Simulation summary

r²SCAN+D3(BJ) run on GeP (R3m), on the lattice of SiP finished: calculated energy gap = 0.00 eV; vs measured: unstrained GeP (C2/m): band gap 0.9 eV
OFR2 run on Li7TaO6 (R3) finished: calculated energy gap = 4.54 eV
PBEsol run on CdSiO3 (cadmium metasilicate) (R-3, rhombohedral) finished: calculated energy gap = 2.45 eV; vs measured: CdSiO3 (P21/c): band gap 5.1 eV (powder, 10 K, synchrotron UV-VUV luminescence excitation edge)
HSE06 run on Ba2PI (R3m) finished: calculated energy gap = 2.15 eV
HSE06 run on LiBiS2 (R-3m, rhombohedral), -0.75% (0001) biaxial strain finished: calculated energy gap = 2.07 eV
HISS run on NbMoV4 (I-4m2) finished: calculated energy gap = 0.00 eV
HISS run on AlN (aluminum nitride) (Fm-3m, cubic), -1.2% (001) biaxial strain finished: calculated energy gap = 6.92 eV; vs measured: unstrained AlN (2H, P63mc): band gap 6.2 eV (300 K)
HSE12s run on NaAg3HfS4 (P-43m, cubic) finished: calculated energy gap = 2.50 eV